PET-OMat-S (machine-learned potential) gives Sc₂AlN₃ [Immm] a mean atomic volume of 11 Å³ per atom. GGA-PBEsol predicts that TaWC [P3m1] has a mean atomic volume of 13 Å³ per atom. As measured, Pt (Fm-3m) has a volume of 15.08 Å³/atom (diffraction). GGA-PBE gives platinum (Pt) a mean atomic volume of 16 Å³ per atom. GGA-PBEsol predicts that AlB3N3P [Cm] has a mean atomic volume of 10 Å³ per atom. GGA-PBE gives TaW₂N₃ [P6̄m2] a mean atomic volume of 11 Å³ per atom. GGA-PBE predicts that Na₂TaNbO₆ [R3] has a mean atomic volume of 13 Å³ per atom. PET-OMat-S+D3(BJ) (machine-learned potential) predicts that SnGeBi4Te8 [Cm] has a mean atomic volume of 32 Å³ per atom. GGA-PBEsol predicts that Cd2Zn3O5 [Imm2] has a mean atomic volume of 13 Å³ per atom. r²SCAN gives W₂Cr₅ [C2/m] a mean atomic volume of 13 Å³ per atom. Stillinger-Weber (force field) predicts that Cd₈TeSe₆S [F4̄3m] has a mean atomic volume of 28 Å³ per atom. GGA-PBEsol gives Pt2NiPdSi4 [Pm] a mean atomic volume of 14 Å³ per atom. r²SCAN+D4 predicts that Sb₃GaS₄Te₂ [Cm] has a mean atomic volume of 26 Å³ per atom. GGA-PBEsol gives GaNO₄ [I4̄] a mean atomic volume of 11 Å³ per atom. In the lab, TiS2 (C2/m) shows a volume of 39.12 Å³/atom (diffraction). PET-MAD-S 1.6 (machine-learned potential) predicts that titanium(IV) sulfide (TiS₂) [I4̄2d] has a mean atomic volume of 27 Å³ per atom. GFN1-xTB (tight binding) gives CuAu-ordered Ga₂PAs a mean atomic volume of 23 Å³ per atom. r²SCAN predicts that Ag₂Au₃In₅ [Pm] has a mean atomic volume of 22 Å³ per atom.